1. BiPO4 [C2]: r2SCAN calculated energy band gap 4.32 eV; vs experiment: BiPO4 (P21/c): band gap 4.49 eV (powder, diffuse reflectance)
2. triclinic Sb3AsO6 [P-1]: HSE06 calculated energy band gap 3.33 eV
3. orthorhombic K2TeI2Cl4 [Pnnm]: HSE06 calculated energy band gap 2.49 eV
4. monoclinic KNa2PO4 [P21/m]: HSE06 calculated energy band gap 6.23 eV
5. CsAlTiO4 [Imm2]: r2SCAN calculated energy band gap 4.51 eV
6. tetragonal YBiTe8 [P4mm]: rev-vdW-DF2 calculated energy band gap 0.00 eV
7. half-Heusler MgCuSb: r2SCAN+rVV10 calculated energy band gap 0.00 eV
8. rhombohedral holmium aluminum borate (HoAl3(BO3)4) [R32]: r2SCAN (remark: 4f levels left out) calculated energy band gap 6.30 eV
9. rhombohedral Ti2Ru3Sb2 [R3m]: HSE06 calculated energy band gap 1.10 eV
10. rhombohedral NaNbWO6 [R3]: HSE06 calculated energy band gap 3.74 eV
11. monoclinic AgSbP2Se6 [P21]: HSE06 calculated energy band gap 1.96 eV
12. NiAs-type PtSn [P63/mmc]: r2SCAN calculated energy band gap 0.00 eV; vs experiment: band gap 0 eV (B8_1, a metal, no gap)